First-principles data

| formula | space group | case | theory | remark | volume [Å³/atom] | experiment |
|---|---|---|---|---|---|---|
| CuAuF6 | R-3 | - | r²SCAN | - | 14 | - |
| Zr2Te | P-3m1 | - | mBEEF | - | 24 | - |
| α-molybdenum ditelluride | - | +1% uniaxial strain along [11-20] | r2SCAN+rVV10 | - | 26 | unstrained MoTe2 (P63/mmc): volume 24.96 Å³/atom (diffraction) |
| CuTa5 | Cmmm | - | HSE | - | 17 | - |
| Bi2HgZnAs2 | Pm | - | PET-OMat-S (machine-learned potential) | - | 27 | - |
| Sc2ZnSSe3 | P1 | - | r²SCAN | - | 27 | - |
| Cd2AgCuBa2S5 | Cm | +1.5% biaxial strain in the (001) plane | MACE-MPA-0+D3(BJ) (machine-learned potential) | - | 24 | - |
| PdScSi | P-6m2 | - | vdW-DF | - | 17 | - |
| Al3InAsP3 | R3m | - | GGA-PBEsol | - | 22 | - |
| BiRuV | F-43m | - | r²SCAN | - | 19 | - |
| AgK4Cl5 | R-3m | - | r2SCAN+D3(BJ)-ATM | - | 28 | - |
| SnAlMo3Nb3 | R3 | - | PET-OMAD-S (machine-learned potential) | - | 17 | - |
| AgPdSrBa | Amm2 | +2% biaxial strain in the (001) plane | r²SCAN | - | 32 | - |
| strontium titanate | R-3 | - | rigid-ion Morse (force field) | - | 14 | SrTiO3 (Pm-3m): volume 11.91 Å³/atom (diffraction) |
| antiperovskite Mg3NP | - | - | PET-MAD-S 1.6 (machine-learned potential) | - | 14 | - |
| 3R-molybdenum disulfide | - | +3% uniaxial strain along [0001] | GFN1-xTB (tight binding) | doubtful: it relaxed to a cell whose proportions differ from the given one's by over 8% | 18 | unstrained MoS2 (R3m): volume 17.73 Å³/atom (diffraction) |
| SnCu2Cl6 | R-3 | - | PET-OMat-S+D3(BJ) (machine-learned potential) | - | 23 | - |
| GaCaH5 | P21 | +3% biaxial strain in the (001) plane | HSE | - | 11 | - |
| LuZnGa3 | I4mm | - | AM05 | - | 18 | - |
| Y4Bi3Sb | Cmmm | - | PET-OMat-S (machine-learned potential) | - | 31 | - |
| Ga3BN2P2 | P-4m2 | - | GGA-PBEsol | - | 13 | - |
| barium indate | Ima2 | -1.2% uniaxial strain along [100] | GGA-PBEsol | - | 17 | unstrained Ba2In2O5 (Ima2): volume 16.97 Å³/atom (diffraction) |
| gold | Cmcm | - | EAM (force field) | - | 17 | Au (Fm-3m): volume 16.96 Å³/atom (diffraction) |
| Bi2Ag3Rb2Fr | R-3m | - | B1WC | - | 35 | - |